Compound  Symmetry  System  Method  Remark  Result  measured
Se2Si2TiZr  P4mm  -  TM  -  calculated gap between filled and empty levels 0.000 eV  -
CrS4Se2V2  P3m1  Se-site P (P_Se) (site 2 of 2), sublattice concentration 1/8  LDA  doubtful: the moment doesn't fit the electron count, so bands are partly filled on this k-mesh  net spin moment of the cell 7.207 μB; largest spin moment on one atom 0.818 μB  -
BaMgPb  P4/nmm  -  HSE12  -  volume 34.1 Å³ per atom  -
Cu3S2Tl(110) slab  C2/m  10.9 Å thick layer  MS1  -  calculated band gap 0.71 eV  -
AlInO3(100) slab  Pnma  10.5 Å thick layer  PBEsol  -  ionization energy 6.79 eV  -
CGe2Si  R3m  -  AM05  -  density of states within about 0.4 eV of the Fermi level 0.137 states/eV per atom  -
NaPoSe2  I41/amd  -  PET-MAD-S 1.6 (machine-learned potential)  -  shear modulus (Hill average) 20.58 GPa; Young's modulus (Hill average) 52.91 GPa; elastic constant C11 104.3 GPa; elastic constant C12 21.05 GPa; elastic constant C13 12.36 GPa; elastic constant C33 75.84 GPa  -
AgMgO2  Cmmm  -  r2SCAN  -  elastic Debye temperature 440.0 K  -
O4Sc2Sr  Fd-3m  Sc-site Cd (Cd_Sc), sublattice concentration 1/8  PBEsol  -  net spin moment of the cell 0.998 μB; largest spin moment on one atom 0.161 μB  -
S4Sn3Te4Ti  C2/m  S-site P (P_S), sublattice concentration 1/12  PBEsol  -  substitution energy 1.64 eV  -
F3Na(11-20) slab  R-3m  7.4 Å thick layer  vdW-DF2  -  calculated band gap 1.53 eV  -
double perovskite Ba2MgO6U  -  Ba-site Sr (Sr_Ba), sublattice concentration 1/8  HSEsol+SOC  -  calculated widest gap near the Fermi level 3.678 eV; calculated gap between filled and empty levels 3.678 eV  -
LaRu2GeSi  I4mm  neutral La vacancy, 25-atom cell  r2SCAN  -  mean outward shift of the defect site's first shell of neighbours 0.001 Å; largest shift of a host atom 0.026 Å  -
CoO2Pd delafossite  -  neutral Co on the Pd site (Co_Pd), 28 atoms/cell  HLE17  -  density of states within about 0.4 eV of the Fermi level 0.456 states/eV per atom; spin polarisation near the Fermi level 38.47 %; net spin moment of the cell 14.47 μB; largest spin moment on one atom 2.375 μB  -
MnP-type AsFe(001) slab  -  8.9 Å thick layer  HSE06  not the ground state  calculated band gap 0.00 eV  bulk AsFe (Pnma): band gap = 0 eV (metallic, no gap)
AlAs2B(11-20) slab  R3m  9.2 Å thick layer  TASK  -  electron affinity 4.11 eV  -
Zr5In3  P63/mcm  neutral In vacancy, 32-atom cell  HISS  -  density of states within about 0.4 eV of the Fermi level 0.689 states/eV per atom  -
Pd4Si  Fdd2  -  HSE06  doubtful: it relaxed to a cell whose proportions differ from the given one's by over 8%  density of states within about 0.4 eV of the Fermi level 0.323 states/eV per atom  -
Cd6S4SeTe  R3  neutral vacant Cd site (Va_Cd) (next to 4 S), 24 atoms/cell  mBEEF  doubtful: the moment doesn't fit the electron count, so bands are partly filled on this k-mesh  net spin moment of the cell 0.735 μB; largest spin moment on one atom 0.119 μB  -
AsBiCa2Cd(100) slab  Cmc21  4.5 Å thick layer  HSE06  -  surface energy 0.61 J/m²  -
Cd2MgSeTe2  P3m1  neutral H at an interstitial site (H_i), 36 atoms/cell  PBEsol+D3  doubtful: the moment doesn't fit the electron count, so bands are partly filled on this k-mesh  calculated widest gap near the Fermi level 0.316 eV; calculated gap between filled and empty levels 0.000 eV  -
Ag2BaSn2  I4/mmm  Ba-site Rb (Rb_Ba), sublattice concentration 1/5  HSE06  -  density of states within about 0.4 eV of the Fermi level 0.360 states/eV per atom  -
AgGaZn(11-20) slab  P3m1  4.4 Å thick layer  LDA  -  work function 4.57 eV  -
SnTa8(110) slab  I4/mmm  13.9 Å thick layer  HSE06  -  work function 5.06 eV  -